Formula; Space group; Case; Functional; Remark; Result; lab value
hexagonal Ti3Cu4Sn2; #189; -; MACE-MPA-0 (machine-learned potential); without LO-TO splitting; highest phonon wavenumber at q = 0 (without LO–TO splitting) 234 cm-1; -
monoclinic PbCd2SeTe2; #8; +1.5% uniaxial strain along [010], other dimensions held; HSE06; -; calculated minimum direct energy gap 2.016 eV; -
rhombohedral CdZn4Te5; #160; -; r2SCAN; -; calculated minimum direct energy gap 1.435 eV; -
hexagonal Rb4Na2AsP; #187; -; r2SCAN+D3(BJ); -; direction-averaged hole mass mh (harmonic mean) 1.019 m0; -
kesterite copper zinc tin selenide; #82; +0.5% biaxial strain in the (100) plane; r2SCAN; -; "c-axis length 11.44 Å; density 5.613 g/cm³; average nearest-neighbour interatomic distance 2.443 Å; d_min(Sn–first shell) 2.587 Å; longest Sn–X distance (X = first-shell neighbor) 2.587 Å; lattice strain perpendicular to the (100) planes -0.620 %"; "unstrained Cu2ZnSnSe4 (I-4): a = 5.68, c = 11.36 Å; unstrained Cu2ZnSnSe4 (tetragonal, I-4): density = 5.68 g/cm³ (experimental)"
ZnPbHgSnS4; Pmm2; -; SevenNet-l3i5 (machine-learned potential); -; max. Γ phonon freq. (computed cell) 255.6 cm-1; -
tetragonal Ba2Sr2Mg4SiGe3; #107; -; HSE06; -; enthalpy of formation -0.6 eV per atom; -
monoclinic Y2O3; C2/m; -; HSE06; -; "d_min(Y–first shell) 2.184 Å; longest Y–X distance (X = first-shell neighbor) 2.709 Å"; -
tetragonal LaZnSi; #109; -; r2SCAN; -; mean density of states in a window of roughly ±0.2 eV centred on EF 0.659 states/eV per atom; -
InGa3AsBi3; R3m; -; r2SCAN; -; mean density of states in a window of roughly ±0.2 eV centred on EF 0.110 states/eV per atom; -
In2Te5; I4/m; -4.5% biaxial strain in the (001) plane; HLE16; -; calculated minimum direct energy gap 1.270 eV; -
Ni9CdIn2; P-3m1; -; LDA; -; total magnetic moment per atom 0.2 μB per atom; -
Ti3N4; R-3m; -; PBEsol; -; "Hill-averaged shear modulus GH 70.94 GPa; E_Hill 193.3 GPa; elastic tensor component C11 401.6 GPa; elastic tensor component C12 210.4 GPa; elastic tensor component C13 151.4 GPa; elastic tensor component C33 315.6 GPa"; -
orthorhombic Sc2Se2Te; #71; -; r2SCAN; -; average volume per atom 27 Å^3/atom; -
rhombohedral Tl3PS3; #160; -; r2SCAN; -; calculated E_gap 0.9 eV; -
PtAg5; Cmmm; -; HSE06; -; calculated E_gap 0.0 eV; -